- CdZn2STe2 [I-4m2, tetragonal], -1.5% uniaxial strain along [001]: DFT-PBEsol strain-induced change in total energy 0.673 meV/atom, uniaxial stress (+ tensile, − compressive) -0.530 GPa
- Ca2Zr3O8 [C2/m, monoclinic]: DFT-HSE06 (remark: without LO-TO splitting) highest-frequency Γ mode without LO–TO splitting 654 cm⁻¹
- NbCuNi6 [Cmmm, orthorhombic]: DFT-HSE06 N(E) within ~0.2 eV of EF 0.379 states/eV per atom
- NaLiSn2F6 [R3]: HISS+SOC (remark: doubtful) bulk modulus K 19 GPa
- Ba2YZrO6 [C2/m, monoclinic], -1.2% biaxial strain in the (001) plane: MACE-MPA-0 (machine-learned potential) (remark: without LO-TO splitting) highest-frequency Γ mode without LO–TO splitting 673 cm⁻¹
- K2PtS2 [Cmc21]: revPBE0 V/N 25.9 Å³/atom [experiment: K2PtS2 (Immm): volume = 23.82 Å³/atom (diffraction)]
- Ti2ZnGa3 [R-3m]: DFT-r2SCAN ρab (phonon-limited, 300 K) 29.41 μΩ·cm, ρph(300 K) along c 34.01 μΩ·cm, electron-phonon coupling strength λ 0.182, electron MFP at 300 K 6.633 nm
- LaAgCdSb2 [P3m1], +3% shear strain between [11-20] and [1-100]: DD-r2SCANH calculated direct gap Eg,dir 0.999 eV
- rhombohedral BiAlO3 [R3c]: DFT-r2SCAN ΔEf -2.32 eV atom⁻¹
- Sc3Se2O2 [C2/m, monoclinic]: DFT-PBEsol (remark: without LO-TO splitting) highest-frequency Γ mode without LO–TO splitting 412 cm⁻¹
- La3YSb4 [Cmmm, orthorhombic]: DFT-PBEsol Debye temperature derived from elastic moduli 232.4 K
- TiTaGaC [P-3m1, trigonal], -1.5% biaxial strain in the (0001) plane: DFT-HSE06 (remark: without LO-TO splitting) highest-frequency Γ mode without LO–TO splitting 724 cm⁻¹